- rhombohedral HfSiC2 [No. 160], in the unit cell of TiSiC2: LDA directionally averaged hole effective mass (harmonic mean) 0.973 m0
- B3 BeS: PBEsol density ρ 2.406 g cm⁻³, avg. NN distance r_NN 2.096 Å, unit cell dimension a 4.840 Å, average of the 4 shortest interatomic distances from the Be site 2.096 Å [experiment: density = 2.36 g/cm³ (cubic, 298 K), a = 4.865 Å (sphalerite, 298 K)]
- metacinnabar (HgS): PW91 cell volume per atom 27.4 A^3/atom [experiment: volume = 25.05 Å³/atom (diffraction)]
- tetragonal NbP [No. 109]: PBEsol (remark: without LO-TO splitting) top zone-centre optical mode 390 cm-1 [experiment: highest zone-centre phonon = 391 cm⁻¹ (single crystal, Raman at room temperature)]
- orthorhombic B3P2Sb [No. 44]: PBEsol directionally averaged hole effective mass (harmonic mean) 0.281 m0
- anti-CdI2-type Ta2C, -2.4% (0001) biaxial strain: PET-MAD-S 1.6 (machine-learned potential) cell volume per atom 13.4 A^3/atom [experiment: unstrained Ta2C (P-3m1): volume = 13.77 Å³/atom (293 K, diffraction)]
- B1 RbBr: PET-OMAD-S (machine-learned potential) cell volume per atom 40.1 A^3/atom [experiment: volume = 40.65 Å³/atom (diffraction)]
- tetragonal NbSiAs [No. 129], (001) biaxial strain, ε_∥ = +2%, ε_⊥ = 0: MACE-MPA-0 (machine-learned potential) strain energy 18.87 meV per atom, mean in-plane normal stress in the tension-positive convention 8.999 GPa
- rock-salt SrTe [Fm-3m], -3% uniaxial strain along [001]: GLLB-SC computed bandgap 3.14 eV [experiment: unstrained SrTe (Fm-3m): smallest direct gap = 3.6 eV (optical spectroscopy)]
- trigonal InAlPAs [No. 156], +1.5% (0001) biaxial strain: PBEsol transverse sound velocity v_t of the polycrystalline aggregate 2.849 km/s, Debye temperature (elastic) 324.6 K
- tetragonal IrPdSi2 [No. 123]: PET-OMat-S (machine-learned potential) compression modulus 178 GPa
- orthorhombic FeSe2 [No. 58], in the unit cell of FeTe2: r2SCAN total magnetic moment per atom 0.84 μ_B/atom